Computed values

rhombohedral ordered TbSe0.5S0.5 (space group R3m) / r2SCAN meta-GGA / volume: 22.8 Å³ per atom
cubic Li2WO4 (lithium tungsten oxide) (space group Fd-3m) / r2SCAN+U / volume: 10.8 Å³ per atom; vs observed: Li2WO4 (C2/c): volume = 10.36 Å³/atom (diffraction)
rhombohedral As1 In1 Se1 Zn1 (space group R3m) / r2SCAN+rVV10 / volume: 25.5 Å³ per atom
pyrochlore Er2Ti2O7 / r2SCAN meta-GGA / volume: 11.5 Å³ per atom